Simulation summary

According to TPSS, Sr2Ca2Ru4Si3Ge (I4mm) (remark: doubtful: it includes the strain energy of another functional's geometry) has an enthalpy of mixing ΔH_mix from the P4mm end members SrCaRu2Ge2 and SrCaRu2Si2 of -2.769 meV atom⁻¹.

According to HSE06, WH (P63/mmc) has an atomic volume of 8.7 Å3/atom.

When unstrained ZnTe (cubic, F-43m) is measured, the band gap is 2.25 eV (300 K). At the HSE06 level, ZnTe (F-43m) (+2.25% shear strain between [001] and [110]) shows a theoretical direct band gap of 2.152 eV.

At the PBEsol level, Na2MgZrSe4 (P2/m) (-0.5% biaxial strain in the (010) plane) shows a lowest zone-center optical phonon frequency (negative if imaginary) of 48.68 1/cm.

At the HSE06 level, MgSc2HfN4 (P2/m) (uniaxial strain ε = +3% along [100]) shows a theoretical direct band gap of 0.664 eV.

According to HSE06, PbMg2ZnSe4 (Pm) (on the lattice of PbCd2ZnSe4) has a theoretical direct band gap of 2.297 eV.

At the rVV10 level, HfWSe2Te2 (P3m1) (remark: without LO-TO splitting) shows a highest Γ-point phonon frequency of 242 1/cm.

When LiH (Fm-3m) is measured, the longitudinal speed of sound is 10.67 km/s (polycrystal, 298 K, 6Li isotope, ultrasound), the transverse speed of sound is 6.75 km/s (polycrystal, 298 K, 7Li isotope, ultrasound) and the Debye temperature is 1190 K (calorimetric, 7LiH, low-temperature value). At the PBEsol level, B1 LiH shows a longitudinal sound speed in the polycrystalline material of 10.75 km/s, a transverse elastic wave velocity in the polycrystal of 7.308 km/s and a Debye characteristic temperature from elastic data of 1192 K.

According to r2SCAN, Tl2VF6 (Fm-3m) (uniaxial strain ε = +0.8% along [111]) (remark: doubtful: the cells may be in different spin or electronic states, so their differences needn't come from the stated change) has an electronic DOS in a window of about ±0.2 eV centered on the Fermi energy of 0.592 states/eV per atom, a maximum site-projected spin moment of 0.872 Bohr magnetons and a total energy per atom referenced to zero strain of -8.436 meV atom⁻¹.

According to r2SCAN+D3(BJ), ordered In2Se0.5S2.5 (Cm) has a density ρ of 4.959 g/cm3, a nearest-neighbor distance averaged over all atoms of 2.531 Å, a cell parameter a of 18.38 Å, a b of 3.810 Å, a unit-cell edge length c of 6.723 Å and an interaxial angle β in the conventional cell of 96.36 deg.

According to HSE06, AgHgPSe4 (Pc) has a theoretical band gap E_g of 1.81 eV.

At the r2SCAN+D3(BJ) level, PtTe (R-3m) shows a lowest zone-center optical phonon frequency (negative if imaginary) of 88.29 1/cm.

According to r2SCAN, HfSi (Cmcm) has a B_0 of 163 GPa.

According to r2SCAN, rock-salt MgSe (uniaxial strain ε = -3% along [111]) (remark: without LO-TO splitting) has a highest Γ-point phonon frequency of 192 1/cm.

As measured, unstrained Zn2TiO4 (cubic inverse spinel, Fd-3m) has an optical gap of 3.56 eV (direct Tauc plot, phase assigned within multiphase powder, diffuse reflectance Tauc plot). According to TASK, Zn2TiO4 (Imma) (in the unit cell of Zn2HfO4) has a theoretical band gap E_g of 2.61 eV.

At the PET-OMat-S (machine-learned potential) level, YZrNi4Al2 (P-6m2) shows a B_0 of 117 GPa.

At the r2SCAN level, TaCo2B2 (I4/mmm) (biaxially strained by -2.25% in the (110) plane) shows a lowest zone-center optical phonon frequency (negative if imaginary) of 163.2 1/cm.

Experimentally, SrHfO3 (Pnma) has a formation enthalpy of -1784 kJ/mol (298 K, Kubaschewski's thermochemical tables). At the PBEsol level, tetragonal SrHfO3 (I4/mcm) shows a ΔE_f of -3.42 eV atom⁻¹.

At the PBEsol level, Sr2Ca2Mg2AsP3 (Cm) (+2.25% shear, axes [001] and [010]) shows a lowest zone-center optical phonon frequency (negative if imaginary) of 81.72 1/cm.

According to optB88-vdW, TiIrPt (P63/mmc) has an electronic DOS in a window of about ±0.2 eV centered on the Fermi energy of 0.632 states/eV per atom.

According to r2SCAN, Ba2Y2Ag2S4TeSe (Amm2) has an ω_max(Γ) of the simulation cell of 270.0 1/cm.

At the GW (G0W0@r2SCAN) level, NaBiSSe (R3m) shows a theoretical direct band gap of 2.244 eV.

At the MGGAC level, spinel CdIn2O4 (Fd-3m) (-1% uniaxial strain along [001]) shows a theoretical band gap E_g of 1.88 eV.

According to r2SCAN+rVV10, CaMgVI6 (P312) has a magnetization M of 0.33 μ_B/atom.